First-principles data

crystal; symmetry; case; theory; cell volume per atom [Å³/atom]; observed
Zn₂SiGeSe₆; R3; -; HSE06+D3(BJ); 20.7; -
TaMoWC₃; P-6; -; vdW-DF3-opt2; 10.7; -
wurtzite carborundum; -; -; SCAN+rVV10; 10.3; volume = 10.34 Å³/atom (diffraction)
rock-salt aluminium nitride; -; external pressure of 15 GPa; PET-OMat-S (machine-learned potential); 8.0; AlN (P63mc) at ambient pressure: volume = 10.43 Å³/atom (diffraction)
In₇N₂P₅; R3m; -; GGA-PBEsol; 22.4; -
TiHfSe₂Te₂; P2/m; -; optB88-vdW; 27.4; -
Fe₂VNbSb₂; P-4m2; -; PBEsol+U; 16.2; -
Cu₃Y₂LaO₆; C2/m; -; MACE-MPA-0+D3(BJ) (machine-learned potential); 16.4; -
RhAgRb₂F₆; Fm-3m; -; r²SCAN; 16.3; -
SnTaTiHf; P4mm; -; r²SCAN; 19.4; -
MgAs₃P; Pc; -; PET-MAD-S 1.6+D3(BJ) (machine-learned potential); 21.8; -
SbGeSi₆; R3; -; GGA-PBEsol; 19.7; -
InTaO₄ (indium orthotantalate); I4₁md; -; PET-OMAD-S (machine-learned potential); 12.3; InTaO4 (P2/c): volume = 11.98 Å³/atom (diffraction)
W2Mo4RuCu; Pmmm; -; GGA-PBEsol; 14.8; -
GaCd₂LiTe₄; I-42m; external pressure of 1.5 GPa; HSE; 31.4; -
V₃NbO₁₀; P1; -; HSE; 18.9; -
CsCaCO3F; P-6m2; -; r²SCAN; 16.2; CsCaCO3F (P-62m): volume = 16.19 Å³/atom (293 K, diffraction)
Mo₂TaC; P6₃/mmc; -; GGA-PBEsol; 13.8; -
Zn₃BeTe₄; P-4m2; under biaxial strain of -2.4% in the (100) plane; GGA-PBEsol; 25.6; -
CdK₂Rb₂Sb₂; R-3m; -; r²SCAN; 47.3; -
Cu₆AuSi; P-6m2; -; GGA-PBEsol; 12.2; -
BaLiP; Cmcm; -; DFT-LDA; 24.2; -
t-zirconium oxide; -; -; r²SCAN; 11.3; volume = 11.16 Å³/atom (diffraction)
GaAlIn₂N₃As; Cm; -; r²SCAN; 15.8; -
RhAuSe₂; R-3m; -; N12; 21.7; -
Ga3AlN3As; P3m1; -; DFT-LDA; 13.4; -
Fe5Ru; C2/m; -; r²SCAN; 12.2; -
AgCsBr₂; R-3m; -; r²SCAN; 33.7; AgCsBr2 (Cmcm): volume = 33.86 Å³/atom (diffraction)
BSiSbN₄; R3; -; PET-OMat-S (machine-learned potential); 14.9; -
TiBaAs₂; P6₃/mmc; under biaxial strain of +2.4% in the (0001) plane; r²SCAN; 25.4; -
In₂Ag₂Te₃Se; C2; -; r2SCAN+D3(BJ); 31.9; -
HgAsP; R3m; -; r2SCAN-L; 26.5; -